Calculated properties

When a K atom occupying a Na lattice site in TiCu3NaSe4 (space group #215) (1 in 4) is calculated with GGA-PBE, the substitution energy is 0.32 eV.

We ran rev-vdW-DF2 on a sheet of Nb3MoS8 (space group Cm) (1 layer) and found that its work function is 6.23 eV.

When Sn3CSi12 (space group P3m1) is calculated with PET-OMat-S (machine-learned potential), the elastic constant C44 is 40.36 GPa, the highest zone-centre vibration of the computed cell is 606.8 cm⁻¹, the energy of mixing from SnSi3 and CSi3 in the P3m1 structure is 12.38 meV/atom, the Poisson's ratio (Hill average) is 0.262, the longitudinal speed of sound in a polycrystal is 6.304 km/s and the transverse speed of sound in a polycrystal is 3.583 km/s.

We ran revPBE+D3(BJ) on a Ge atom occupying a Ga lattice site (next to 1 Ga and 3 Se) in Ga3InTe2Se2 (space group #156) (1 in 12) (remark: doubtful: the moment doesn't fit the electron count, so bands are partly filled on this k-mesh) and found that its net spin moment of the cell is 0.751 μB and its largest spin moment on one atom is 0.115 μB.

We ran LDA on the (100) surface of rutile-type zirconium dioxide (space group #136) (9.7 Å film) and found that its electron affinity is 3.93 eV. Measurements on ZrO2 (phase not stated) find an electron affinity of 2.07 eV.

We ran optB86b-vdW on a (110) slab of PbAuY (about 10 Å thick, with Cd for the outermost Au) and found that its work function is 4.32 eV.

We ran r²SCAN on a Ta atom occupying a Nb lattice site in NbSiAs (space group #129) (1 in 8) and found that its substitution energy is 0.31 eV.

When SnHg4GeSe8 (space group #5) is calculated with PET-OMAD-S (machine-learned potential), the volume is 26.8 Å³ per atom.

When an As atom occupying a C lattice site (4-fold site) in Al3InC3 (space group #187) (1 in 12) is calculated with PET-OMAD-S (machine-learned potential), the substitution energy is -1.26 eV.

We ran r²SCAN on Zr substituting for Li in LiGa3 (space group Pm-3m) (1 in 8) and found that its substitution energy is -1.07 eV.

When an isolated sheet of CoFeCd2Br8 is calculated with GGA-PBE, the magnetic moment is 0.58 μB per atom.

When the (10-10) surface of PbSi5C6 (space group #157) (9.6 Å film) is calculated with GGA-PBE, the ionization energy is 5.84 eV.

When a sheet of SnPtSe2S2 is calculated with r²SCAN, the electron affinity is 4.74 eV.

We ran HSE06@PBE on the (010) surface of SnSiO4 (space group #65) (9.7 Å film) and found that its electron affinity is 5.25 eV.

When the (101) surface of Na2Au (space group I4/mcm) (4.4 Å film) is calculated with PBE+D4 (remark: doubtful: it includes the strain energy of another functional's geometry), the surface energy is 0.42 J/m².

We ran GGA-PBE on Cs4Te5Se (space group Cm) and found that its mean distance from Te to its nearest neighbour is 2.746 Å and its mean distance from Se to its nearest neighbour is 2.635 Å.

When an isolated sheet of Ga6Se3Te2S is calculated with PW91 (remark: doubtful: it includes the strain energy of another functional's geometry), the energy of mixing from Ga2SeS and Ga2SeTe as such sheets is -10.24 meV/atom.

We ran vdW-DF-C09 on a N atom occupying an O lattice site (site 1 of 6) in Zr3HfO8 (space group #38) (6.25% N) and found that its net spin moment of the cell is 1 μB and its largest spin moment on one atom is 0.608 μB.

When the (100) surface of In2ScN3 (space group #36) (10.7 Å film) is calculated with LDA, the ionization energy is 5.77 eV.

We ran GGA-PBEsol on WThB4 (space group #65) and found that its formation energy is -0.59 eV per atom.

When a S atom occupying an O lattice site (next to 1 Cd and 3 Zn) in ZnCdO2 (space group #156) (1 in 18) is calculated with GGA-PBEsol, the lattice constant a is 3.418 Å, the lattice constant c is 5.652 Å, the mean distance from the doped site to its 4 nearest neighbours is 2.355 Å and the change in volume per atom is 2.589 %.

We ran LDA on an isolated sheet of rhombohedral molybdenum disulphide (4 layers) (remark: doubtful) and found that its ionization energy is 5.16 eV. When MoS2 (2H monolayer, P63/mmc) is measured, the ionisation energy is 6.02 eV (monolayer, UPS).

When neutral interstitial As in Ga2PAs (space group #156) (36-atom cell, from the pure elements) is calculated with MACE-MPA-0 (machine-learned potential), the formation energy is 2.58 eV.

We ran r2SCAN+rVV10 on high-temperature clinoenstatite (MgSiO3) (space group C2/c) and found that its calculated band gap is 5.40 eV. Experimentally, MgSiO3 (enstatite, Pbca) has a band gap of 8.8 eV (300 K, normal-incidence specular reflectance).

We ran LDA on the (010) surface of alpha-vanadium(V) oxide (space group #59) (11.5 Å film) and found that its calculated smallest direct gap is 1.536 eV. Measurements on bulk V2O5 (Pmmn) find a smallest direct gap of 2.3 eV (powder, diffuse reflectance).

When a neutral vacant Si site in TaSiC2 (space group #186) (32-atom cell) is calculated with GGA-PBEsol, the density of states within about 0.4 eV of the Fermi level is 0.348 states/eV per atom.

When the (010) surface of titanium monosilicide (TiSi) (space group #65) (8.4 Å film) is calculated with GGA-PBE, the surface energy is 1.17 J/m².

We ran rev-vdW-DF2 on an Al atom occupying a Ga lattice site (site 1 of 3) in Ga3InCu4O8 (space group #10) (1 in 6) (remark: doubtful: it includes the strain energy of another functional's geometry) and found that its substitution energy is -2.94 eV.

When the (0001) surface of hcp Pb (space group P63/mmc) (8.7 Å film) is calculated with r²SCAN, the work function is 4.10 eV. Measurements on Pb (Fm-3m) find a work function of 4.14 eV (photoelectric).

When the (010) surface of NbTaAsP (space group #7) (14.3 Å film) is calculated with r²SCAN, the surface energy is 2.04 J/m².

We ran r²SCAN on InAlB4N6 (space group #8) (remark: doubtful: it includes the strain energy of another functional's geometry) and found that its energy of mixing from AlB2N3 and InB2N3 in the Cm structure is 24.57 meV/atom.

When the (11-20) surface of Zn2SrSb2 (space group #164) (4.5 Å film) is calculated with r²SCAN, the electron affinity is 2.93 eV.